Computed values

Within PBEsol+D3, a freestanding sheet of InS (C2/m) (1 ML) is found to have a valence band maximum below the vacuum level of 5.75 eV.
Within PBE, a (0001)-oriented Y2O3 surface (R-3c) (d_slab = 5.1 Å) is found to have a surface energy per unit area of 1.26 J m-2. Measurements on Y2O3 (cubic, Ia-3) find a mean surface energy of 1.66 J/m² (surface enthalpy).
Within vdW-DF-C09, alpha-TiNBr (Pmmn) is found to have an atomic volume of 17.9 A^3/atom. Measurements on it find a volume of 18.26 Å³/atom (diffraction).
Within LDA, a sheet of InSbSeSTe (remark: doubtful) is found to have a valence band maximum below the vacuum level of 5.95 eV.
Substitutional Pd on the Ir site (Pd_Ir) in Ta2NbIr (Fm-3m) (25% Pd-doped) was studied in PBEsol, where its average DOS within approximately ±0.4 eV of the Fermi level equals 0.646 states/eV per atom.
Within PET-OMat-S (machine-learned potential), TaNbWCo9 (R3m) is found to have an incompressibility of 228 GPa.
Within vdW-DF-cx, a (111)-oriented CaF2-type NiSi2 surface (d_slab = 15.6 Å) is found to have an average DOS within approximately ±0.2 eV of the Fermi level of 0.331 states/eV per atom.
A freestanding sheet of WSSe (R3m) (N = 2 layers) was studied in PBE+D3(BJ), where its cleavage energy equals 0.63 J m-2.
rutile (TiO2) was studied in revTPSS, where its theoretical VBM–CBM gap equals 2.00 eV. In experiments on TiO2 (P42/mnm), the band gap is 3.02 eV (rutile, direct).
Within PBE, a (11-20)-oriented beta-NaS surface (P63/mmc) (d_slab = 4.5 Å) is found to have a valence band maximum below the vacuum level of 3.52 eV.
Within HSE06@PBE, ordered Mg0.5Zn0.5Se (R3m) is found to have a theoretical largest spacing between adjacent energy levels near the Fermi level of 2.638 eV and a theoretical HOMO-LUMO gap of 2.638 eV.
a (001)-oriented Hf2ZrC3 surface (Immm) (d_slab = 14.6 Å) was studied in LDA, where its mean NN distance equals 2.244 Å, its slab thickness between the outermost nuclei equals 12.92 Å and its minimum interatomic distance equals 2.153 Å.
Within PBEsol, substitutional Hf on the Ti site (Hf_Ti) in HfGa2-type TiAl2 (1 out of 8) is found to have a substitutional energy of 0.10 eV.
a (110)-oriented B2 RuZr surface (d_slab = 11.4 Å) was studied in PBEsol, where its surface energy per unit area equals 2.33 J m-2.
Within PBE+D3(BJ), a freestanding sheet of ordered GaSe0.5S0.5 (R3m) (N = 2 layers) is found to have a theoretical VBM–CBM gap of 1.56 eV.
Within PBE, MgZn3Si4O12 (C2) (remark: doubtful: it includes the strain energy of another functional's geometry) is found to have an E_f of -2.36 eV/atom.